Calculated properties

LDA gives K2SnCl6 (Fm-3m) (+2.4% uniaxial strain along [110], other dimensions held) (remark: doubtful) a hole conductivity effective mass (directional harmonic mean) of 1.158 m_e.
MACE-MPA-0 (machine-learned potential) predicts that LaNiO3 (Pm-3m) (at 3 GPa) has a V/N of 11 Å³ per atom. Measurements on LaNiO3 (R-3c) at ambient pressure find a volume of 11.25 Å³/atom (diffraction).